Q: What does HSE06@PBE give for LuSbO3 in R-3, rhombohedral?
A: The calculated E_g is 4.32 eV.

Q: What does rev-vdW-DF2 give for Mo2SSeTe2 in P3m1, trigonal?
A: The cell volume per atom is 22.0 A^3/atom.

Task: estimate the PET-OMAD-S (machine-learned potential) result for Li2TaNbO6 in R-3.
Answer: modulus of rigidity (Hill average) 89.68 GPa, E_VRH 221.7 GPa, elastic stiffness constant C11 250.5 GPa, elastic stiffness constant C12 49.12 GPa, elastic stiffness constant C13 102.2 GPa and elastic stiffness constant C33 261.5 GPa

Q: What does DFT (r2SCAN) give for HfMoO5 in Cm, monoclinic (ordered Cm structure with 71% unlike-atom pairs) (remark: doubtful)?
A: The hole effective mass (harmonic mean over directions) is 2.635 m_e.

Q: What does HSE06@PBE give for Zr3SiO8 in P2/m (on the lattice of Sn3SiO8)?
A: The calculated E_g (direct) is 4.736 eV.

Q: What does PET-OMAD-S (machine-learned potential) give for HfZrCN in Cm (+0.8% uniaxial strain along [100])?
A: The strain energy per atom is 0.790 meV/atom and the uniaxial stress (+ tensile, − compressive) is 2.643 GPa.

Q: What does rev-vdW-DF2 give for ordered ZrSe0.5Te1.5 in P3m1, trigonal ((0001) biaxial strain, ε = +1%)?
A: The cell volume per atom is 29.5 A^3/atom.

Task: estimate the DFT (r2SCAN) result for HfO2 in P4_2/nmc, tetragonal (+1.6% [100] uniaxial strain) (remark: without LO-TO splitting).
Answer: ω_max(Γ) 673 cm-1
Experiment gives unstrained HfO2 (P21/c) a highest zone-centre phonon of 773 cm⁻¹ (Raman scattering).

Task: estimate the rev-vdW-DF2 result for MoTiSe3Te in P21/m (-1% uniaxial strain along [100]) (remark: doubtful).
Answer: c-axis length 12.55 Å

Task: estimate the DFT (PBE) result for a sheet of HfZrSeS3O2 (+1% biaxial strain in its plane).
Answer: average nearest-neighbor distance 2.121 Å, thickness excluding van der Waals radii 6.227 Å, minimum first-shell coordination distance d_min of Se 1.911 Å and longest Se–neighbour distance in the first coordination sphere 1.911 Å

Task: estimate the DFT (PBE) result for NiCoIn in P6_3/mmc, hexagonal (under an applied pressure of 4 GPa).
Answer: cell volume per atom 13.7 A^3/atom

Task: estimate the DFT (PBEsol) result for cubic perovskite CsCdF3 in Pm-3m, cubic.
Answer: volumetric mass density 5.668 g/cc, average nearest-neighbor distance 2.413 Å, unit-cell parameter a 4.458 Å and avg. NN distance at the Cd site (6 neighbors) 2.229 Å
In experiments on CsCdF3 (Pm-3m), the density is 5.639 g/cm³ (perovskite (cubic), 298 K, X-ray) and a = 4.467 Å (cubic perovskite, 300 K, synchrotron powder x-ray diffraction).

Task: estimate the DFT (PBEsol) result for ordered Hg0.5Zn0.5S in P3m1, trigonal (under an applied pressure of 3 GPa).
Answer: calculated E_g (direct) 0.303 eV

Q: What does DFT (r2SCAN) give for Ti2Si3C5 in R3m (on the lattice of Sn2Si3C5)?
A: The calculated E_g is 0.00 eV.

Q: What does DFT (PBE) give for Ge3N4 in P31c?
A: The volumetric mass density is 5.072 g/cc, the average nearest-neighbor distance is 1.852 Å, the unit-cell parameter a is 8.305 Å, the c-axis length is 6.006 Å and the avg. NN distance at the Ge site (4 neighbors) is 1.859 Å.
In experiments on it, the density is 5.25 g/cm³ (α) and a = 8.202, c = 5.941 Å (powder).

Q: What does DFT (PBE) give for 15R-ZnS?
A: The formation enthalpy is -0.80 eV atom⁻¹.
In the lab, ZnS (F-43m) shows a formation enthalpy of -206 kJ/mol (298 K, thermochemical tables).

Q: What does DFT (r2SCAN) give for skutterudite IrSb3 (+1.6% [111] uniaxial strain)?
A: The unit-cell parameter a is 9.352 Å, the volumetric mass density is 9.057 g/cc, the average nearest-neighbor distance is 2.637 Å, the minimum first-shell coordination distance d_min of Ir is 2.635 Å, the longest Ir–neighbour distance in the first coordination sphere is 2.653 Å and the mean strain normal to the load axis is -0.414 %.
Experimentally, unstrained IrSb3 (skutterudite, Im-3) has a = 9.253 Å (298 K) and a density of 9.35 g/cm³.

Task: estimate the DFT (PBE) result for VNbCP in P-6m2, hexagonal ((10-10) biaxial strain, ε = -1.6%).
Answer: DOS near E_F (about ±0.2 eV) 0.382 states/eV per atom, strain energy per atom 8.755 meV/atom and average in-plane stress (tensile positive) -7.297 GPa

Task: estimate the HSE06@PBE result for Al3P2As in Imm2, orthorhombic (+2.4% equibiaxial strain in (001), other strain components zero).
Answer: calculated E_g (direct) 2.349 eV

Task: estimate the TPSS result for SrMg2N2 in P4mm, tetragonal (-0.5% [100] uniaxial strain).
Answer: electron effective mass 0.24 m_e

Q: What does PET-OMat-S (machine-learned potential) give for Zn5S4Se in R3m?
A: The cell volume per atom is 20.9 A^3/atom.

Q: What does DFT (PBE) give for NaH2OCl in Cmcm, orthorhombic (remark: doubtful: it includes the strain energy of another functional's geometry)?
A: The formation enthalpy is -1.34 eV atom⁻¹.

Q: What does DFT (PBE) give for tetragonal GeO2?
A: The VRH Poisson's ratio is 0.245, the longitudinal acoustic velocity (polycrystalline average) is 7.895 km/s, the shear sound speed (polycrystalline) is 4.590 km/s and the elastic Debye temperature θ_D is 710.5 K.
In experiments on it, the Poisson's ratio is 0.26 (tetragonal, isotropic average), the longitudinal speed of sound is 8.56 km/s (rutile, 298 K), the transverse speed of sound is 4.9 km/s (rutile, 298 K) and the Debye temperature is 870 K (tetragonal).

Task: estimate the EAM (force field) result for TiAl in P-6m2, hexagonal ((11-20) biaxial strain, ε = -0.8%).
Answer: cell volume per atom 17.5 A^3/atom